Computed values

formula, space group, system, functional, remark, result, lab value
MgMnO3, I4/mcm, -, DFT (PBE), -, highest spin moment of any atom 2.527 Bohr magnetons, "MgMnO3 (R-3): ordered moment 2.527 μB (for Mn, 3 K, powder neutron diffraction)"
ordered Cd0.75Zn0.25Se, Pm, "[100] axis strained by +2.4%, remaining dimensions unchanged", r2SCAN meta-GGA, -, conduction-band effective mass 0.10 m₀, -
AlAgLi2, F-43m, -, WC, -, DOS near EF (about ±0.2 eV) 0.321 states/eV per atom; mean Fermi speed 9.953 10⁵ m/s, -
CsRbBa2I6, P4/mmm, at 2 GPa, WC, -, calculated minimum vertical band gap 3.784 eV, -
ordered Hf0.5Ti0.5Ge0.5Si1.5, C2, -1% [100] uniaxial strain, r2SCAN meta-GGA, -, DOS near EF (about ±0.2 eV) 0.323 states/eV per atom, -
Al4HgNiMn2, Pmmm, -, DFT-LDA, -, DOS near EF (about ±0.2 eV) 0.506 states/eV per atom; spin polarization near the Fermi level -0.98 %; highest spin moment of any atom 2.769 Bohr magnetons, -
half-Heusler SnPtTi, -, -, DFT-LDA, -, mh* (harmonic average over directions) 0.740 m₀, -
LiBr, P63/mmc, -, PW91, -, calculated Eg 4.88 eV, LiBr (Fm-3m): band gap 7.6 eV
ordered Mg0.5Zn0.5S0.5Se0.5, P3m1, -, PBE0@PBE, -, calculated Eg 3.66 eV, -
SrLuCuS3, Cmcm, "+3% biaxial strain in the (001) plane, other dimensions held", PET-OMAD-S (machine-learned potential), -, energy relative to the unstrained structure 16.19 meV per atom; average of the two in-plane principal stresses (tension taken as positive) 3.962 GPa, -
ordered Si0.625Ge0.375, P-43m, external pressure of 2 GPa, DFT (PBEsol), -, mh* (harmonic average over directions) 0.178 m₀, -
wurtzite GaP, P63mc, -, DFT-LDA, -, mean atomic volume 19.6 A^3/atom, GaP (F-43m): volume 20.24 Å³/atom (diffraction)
h-BN, P63/mmc, -1.5% uniaxial strain along [1-100], rev-vdW-DF2, -, mean transverse normal strain 0.137 %, -
Y2Sc3AlN6, Cm, -, MACE-MPA-0+D3(BJ) (machine-learned potential), -, G_Hill 119.5 GPa; Young's modulus (Voigt–Reuss–Hill average) 288.4 GPa; Voigt-Reuss-Hill Poisson ratio ν_VRH 0.206; aggregate compressional wave velocity VP 8.110 km/s; transverse elastic wave velocity in the polycrystal 4.934 km/s; Debye temperature (elastic) 710.0 K, -
ordered In0.75Ga0.25Te0.5Se0.5, F222, +2% [001] uniaxial strain, PET-MAD-S 1.6 (machine-learned potential), -, mean atomic volume 30.3 A^3/atom, -
quartz (SiO2), P3221, "-3% (0001) biaxial strain, out-of-plane dimension fixed", revPBE, -, lowest zone-centre optic mode frequency (negative when imaginary) 119.4 1/cm, -
Al5InSb6, P31m, -, HSE06@PBE, -, calculated Eg 1.48 eV, -
B1 NbC, -, external pressure of 4.5 GPa, DFT (PBEsol), without LO-TO splitting, highest phonon wavenumber at q = 0 (without LO–TO splitting) 557 1/cm, "NbC (Fm-3m) at ambient pressure: zone-centre TO phonon 17 THz (zone-centre optical mode, TO and LO not distinguished)"
GaNi2As, Pmc21, +1% isotropic strain within the (001) plane, DFT (PBEsol), -, a 3.555 Å; lattice parameter b 5.737 Å; unit cell dimension c 5.231 Å; calculated density 8.156 g/cc; nearest-neighbor distance averaged over all atoms 2.334 Å; distance from gallium to the closest atom in its first coordination shell 2.368 Å, -
Fe2NF, R-3m, -, DFT (PBEsol), -, a 2.914 Å; unit cell dimension c 16.76 Å; calculated density 5.847 g/cc; nearest-neighbor distance averaged over all atoms 1.902 Å, -
Si2ZrO6, Immm, -, r2SCAN meta-GGA, -, calculated density 4.237 g/cc; nearest-neighbor distance averaged over all atoms 1.737 Å; a 4.546 Å; lattice parameter b 5.016 Å; unit cell dimension c 8.366 Å; mean bond length between the Si site and its 8 nearest neighbours 2.179 Å, -
Ga2NP, P3m1, -, PET-MAD-S 1.6 (machine-learned potential), -, mean atomic volume 15.5 A^3/atom, -
ordered Sn0.25Ge0.5Si0.25O2, C2/m, -, HSE06@PBE, -, calculated minimum vertical band gap 3.716 eV, -
NbTiO4, Cmmm, +3.38% [001]/[010] shear strain, DFT (PBEsol), -, DOS near EF (about ±0.2 eV) 0.569 states/eV per atom; energy relative to the unstrained structure 3.873 meV per atom; shear stress τ 3.337 GPa, -
Ga4Cu4NiIr, P4mm, -, DFT (PBE), doubtful: it includes the strain energy of another functional's geometry, formation energy per atom -0.08 eV per atom, -
AlN, P63/mmc, -, rVV10, -, mean atomic volume 15.8 A^3/atom, AlN (P63mc): volume 10.43 Å³/atom (diffraction)
ordered Ge0.5Si0.5O2, P21, -1% isotropic strain within the (001) plane, DFT (PBEsol), -, lowest zone-centre optic mode frequency (negative when imaginary) 65.24 1/cm, -
Ge2SnN4, P21/m, -, MACE-MPA-0 (machine-learned potential), -, B0 159 GPa, -
Al3B3N4Sb2, Amm2, -, PBE+D3(BJ), -, formation energy per atom -0.10 eV per atom, -
NbGe2, I4/mmm, -, DFT (PBEsol), "doubtful: differences from other cells or methods may come from unequal k-meshes, smearings or other settings; without LO-TO splitting", highest phonon wavenumber at q = 0 (without LO–TO splitting) 221 1/cm, -
AuCuBr2, P3m1, -, PBE+SOC, doubtful: it includes the strain energy of another functional's geometry, formation energy per atom -0.10 eV per atom, -
Mn2Fe3, Fmmm, -3.6% biaxial strain in the (001) plane, DFT (PBEsol), -, DOS near EF (about ±0.2 eV) 1.236 states/eV per atom; spin polarization near the Fermi level 31.69 %; highest spin moment of any atom 1.958 Bohr magnetons; energy relative to the unstrained structure 48.63 meV per atom; average of the two in-plane principal stresses (tension taken as positive) -22.16 GPa, -